DFT results

[GGA-PBE] rutile WO2: volume = 11.3 Å^3/atom [measured: WO2 (P21/c): volume = 11.09 Å³/atom (diffraction)]
[PET-OMat-S (machine-learned potential)] tetragonal CaPbTi2O6 [P4/mmm]: volume = 12.1 Å^3/atom
[DFT-LDA] monoclinic AlB2N3 [Cm], (001) plane strained biaxially by +2.4%: volume = 9.0 Å^3/atom
[r2SCAN meta-GGA] rock-salt LaSb [Fm-3m]: volume = 35.3 Å^3/atom [measured: volume = 33.93 Å³/atom (diffraction)]